formula; symmetry; system; functional; remark; result; measured
rhombohedral Zr2Fe4InAs; #166; on the lattice of Ti2Fe4InAs; SCAN; -; calculated direct band gap 0.558 eV; -
AlBP2; R3m; at 4.5 GPa; PBEsol; -; mean atomic volume 15.2 A^3/atom; -
tetragonal PbGeSi14; #111; -; GFN1-xTB (tight binding); -; "single-crystal elastic constant C44 48.05 GPa; Poisson's ratio (Hill) 0.284; longitudinal acoustic velocity (polycrystalline average) 6.519 km/s; polycrystalline transverse sound velocity 3.581 km/s; θD^el 417.1 K"; -
TiNi; Pm-3m; on the lattice of TiPt; LDA; -; "DOS within ~0.2 eV of EF 1.662 states/eV per atom; average electron speed at the Fermi level 2.905 10⁵ m/s; maximum site-projected spin moment 0.000 Bohr magnetons"; -
cubic LiIrIn2; #225; -; PBE; -; "unit cell dimension a 6.538 Å; crystallographic density Dx 10.19 g/cm3; average distance from each atom to its closest neighbor 2.831 Å"; a = 6.464 Å (diffraction)
trigonal Cs2PtC2; #164; -; PBEsol; -; mean atomic volume 28.0 A^3/atom; volume = 28.71 Å³/atom (diffraction)
tetragonal TeSe3; #123; +1.6% uniaxial strain along [001], other dimensions held; r2SCAN; -; min. optical phonon freq. at Γ (imag. as negative) 62.65 cm^-1; -
trigonal ordered Hf0.5Ti0.5S2; #156; -; r2SCAN+D3(BJ); -; bulk modulus 41 GPa; -
TiSe2; -; isolated sheet; r2SCAN; doubtful; E_vac − EF 5.43 eV; -
NbWS4; P-6m2; +4.5% biaxial strain in the (0001) plane; PBE+D3(BJ); without LO-TO splitting; maximum zone-center phonon frequency (no LO-TO splitting) 405 cm^-1; -
tetragonal ordered Cs0.5Rb0.5PbI3; #123; -; LDA; doubtful: it includes the strain energy of another functional's geometry; formation enthalpy -1.23 eV per atom; -
SrAg2As2; P4/nmm; -; PBEsol; -; min. optical phonon freq. at Γ (imag. as negative) 44.08 cm^-1; -
trigonal WZrS3Se; #156; on the lattice of WMoS3Se; PBE+D3(BJ); -; "average distance from each atom to its closest neighbor 2.490 Å; avg. NN distance at the Zr site (6 neighbors) 2.571 Å"; -
cubic Li2O; #225; +2% biaxial strain in the (111) plane; PBE; without LO-TO splitting; maximum zone-center phonon frequency (no LO-TO splitting) 512 cm^-1; unstrained Li2O (antifluorite, Fm-3m): highest zone-centre phonon = 520 cm⁻¹ (powder, Raman spectroscopy)
trigonal GaAlNP; #156; -2% biaxial strain in the (0001) plane; PET-OMat-S+D3(BJ) (machine-learned potential); -; min. optical phonon freq. at Γ (imag. as negative) 63.56 cm^-1; -
β-CoAl; -; -; PBEsol; -; "DOS within ~0.2 eV of EF 0.420 states/eV per atom; average electron speed at the Fermi level 3.201 10⁵ m/s"; -